First-principles data

Calculations on tetranickel nitride (P-43m, No. 215) with MACE-MPA-0 (machine-learned potential) (remark: without LO-TO splitting) yield a top zone-centre optical mode of 632 cm⁻¹.
With PET-OMat-S (machine-learned potential), we obtain for beta-lead dioxide (P4_2/mnm, No. 136) (+1.6% uniaxial strain along [110], other dimensions held) (remark: without LO-TO splitting) a top zone-centre optical mode of 558 cm⁻¹. When unstrained PbO2 (P42/mnm) is measured, the highest zone-centre phonon is 653 cm⁻¹ (Raman).
With MACE-MPA-0 (machine-learned potential), we obtain for RuIr (P4/mmm) (+2.25% biaxial strain in the (001) plane) (remark: without LO-TO splitting) a top zone-centre optical mode of 124 cm⁻¹.
Calculations on beta-quartz germanium dioxide with DFT-PBE (remark: without LO-TO splitting) yield a top zone-centre optical mode of 938 cm⁻¹. In experiments on GeO2 (rutile, P42/mnm), the highest zone-centre phonon is 870 cm⁻¹ (B2g Raman).
Calculations on rubidium selenide (Fm-3m, No. 225) (on the lattice of Rb2S) with DFT-PBEsol (remark: without LO-TO splitting) yield a top zone-centre optical mode of 123 cm⁻¹.
Calculations on ordered Ga0.5Al0.5As (P3m1, No. 156) (-1.6% biaxial strain in the (0001) plane) with PBE+D3(BJ) (remark: without LO-TO splitting) yield a top zone-centre optical mode of 370 cm⁻¹.
Calculations on Ga2PAs (P-4m2) (on the lattice of In2PAs) with DFT-PBE (remark: without LO-TO splitting) yield a top zone-centre optical mode of 238 cm⁻¹.
Calculations on tin disulfide (Fd-3m, No. 227) with SevenNet-0 (machine-learned potential) (remark: without LO-TO splitting) yield a top zone-centre optical mode of 289 cm⁻¹. Experimentally, SnS2 (P-3m1) has a highest zone-centre phonon of 339 cm⁻¹ (single crystal, room-temperature far-infrared reflectivity).
Calculations on α-KHF2 (I4/mcm) (+1.5% uniaxial strain along [110]) with DFT-PBEsol (remark: doubtful; without LO-TO splitting) yield a top zone-centre optical mode of 1648 cm⁻¹. As measured, unstrained KHF2 (I4/mcm) has a highest zone-centre phonon of 1450 cm⁻¹ (infrared absorption between 90 and 293 K).
With DFT-PBE, we obtain for ordered Mg0.5Zn0.5O (P3m1, No. 156) (-1% biaxial strain in the (0001) plane) (remark: without LO-TO splitting) a top zone-centre optical mode of 524 cm⁻¹.
Calculations on Sn2Si2SO7 (Cm) with SevenNet-l3i5 (machine-learned potential) (remark: without LO-TO splitting) yield a top zone-centre optical mode of 997 cm⁻¹.
With r2SCAN+D3(BJ), we obtain for a two-dimensional structure of ScAsSe2Te (remark: without LO-TO splitting) a top zone-centre optical mode of 267 cm⁻¹.
Calculations on ScCuTe2 (P3m1, No. 156) (-2% uniaxial strain along [11-20]) with PET-OMat-S+D3(BJ) (machine-learned potential) (remark: without LO-TO splitting) yield a top zone-centre optical mode of 239 cm⁻¹.
With Stillinger-Weber (force field), we obtain for Cd2HgS2Se (P3m1) (remark: without LO-TO splitting) a top zone-centre optical mode of 369 cm⁻¹.
With DFT-PBEsol, we obtain for Fe2PtNi (Pmmm, No. 47) (remark: without LO-TO splitting) a top zone-centre optical mode of 258 cm⁻¹.
Calculations on HgMgSeTe (R3m, No. 160) with MACE-MPA-0 (machine-learned potential) (remark: without LO-TO splitting) yield a top zone-centre optical mode of 223 cm⁻¹.
Calculations on Al4TeSeS2 (P3m1) (at 6 GPa) with DFT (LDA) (remark: without LO-TO splitting) yield a top zone-centre optical mode of 501 cm⁻¹.
Calculations on ordered W0.25Mo0.75O3 (Pm, No. 6) (-2.4% biaxial strain in the (001) plane) with r2SCAN+rVV10 (remark: without LO-TO splitting) yield a top zone-centre optical mode of 1070 cm⁻¹.
With DFT-r2SCAN, we obtain for ordered Sn0.25Si0.75 (P-4m2, No. 115) (remark: without LO-TO splitting) a top zone-centre optical mode of 458 cm⁻¹.
Calculations on Li2NbTaSe6 (R-3) with PET-OMAD-S (machine-learned potential) (remark: without LO-TO splitting) yield a top zone-centre optical mode of 315 cm⁻¹.
Calculations on rock-salt ZrC (Fm-3m) (at 10 GPa) with DFT-PBEsol (remark: without LO-TO splitting) yield a top zone-centre optical mode of 476 cm⁻¹. In experiments on ZrC (Fm-3m) at ambient pressure, the zone-centre TO phonon is 13 THz (zone-centre optical mode, TO and LO not distinguished).
Calculations on NaNi2 (Fd-3m) with DFT-PBEsol (remark: without LO-TO splitting) yield a top zone-centre optical mode of 300 cm⁻¹.
Calculations on InSbSe3 (R3m, No. 160) (+1.5% biaxial strain in the (0001) plane) with MACE-MPA-0+D3(BJ) (machine-learned potential) (remark: without LO-TO splitting) yield a top zone-centre optical mode of 209 cm⁻¹.
Calculations on ordered TiSe0.5S0.5 (P-6m2, No. 187) with DFT-PBEsol (remark: without LO-TO splitting) yield a top zone-centre optical mode of 336 cm⁻¹.
With PET-MAD-S 1.6 (machine-learned potential), we obtain for ordered PtGe0.25Si0.75 (Pm, No. 6) (remark: without LO-TO splitting) a top zone-centre optical mode of 376 cm⁻¹.
With DFT-PBEsol, we obtain for δ′-niobium nitride (P6_3/mmc, No. 194) (+1% uniaxial strain along [0001]) (remark: without LO-TO splitting) a top zone-centre optical mode of 652 cm⁻¹.
Calculations on YTlSSe (R3m, No. 160) with MACE-MPA-0 (machine-learned potential) (remark: without LO-TO splitting) yield a top zone-centre optical mode of 220 cm⁻¹.
With DFT-PBEsol, we obtain for TiV3O8 (C2/m, No. 12) (remark: without LO-TO splitting) a top zone-centre optical mode of 713 cm⁻¹.
Calculations on ordered In0.25Al0.75 (P-6m2, No. 187) with WC (remark: without LO-TO splitting) yield a top zone-centre optical mode of 298 cm⁻¹.
With PET-OMAD-S (machine-learned potential), we obtain for Ge5HfN8 (Pm) (remark: without LO-TO splitting) a top zone-centre optical mode of 940 cm⁻¹.
Calculations on AgAl3 (P-6m2, No. 187) with PET-MAD-S 1.6 (machine-learned potential) (remark: without LO-TO splitting) yield a top zone-centre optical mode of 319 cm⁻¹.
Calculations on a sheet of FeBr2 (+2% biaxial strain in its plane) with MACE-MPA-0 (machine-learned potential) (remark: without LO-TO splitting) yield a top zone-centre optical mode of 191 cm⁻¹.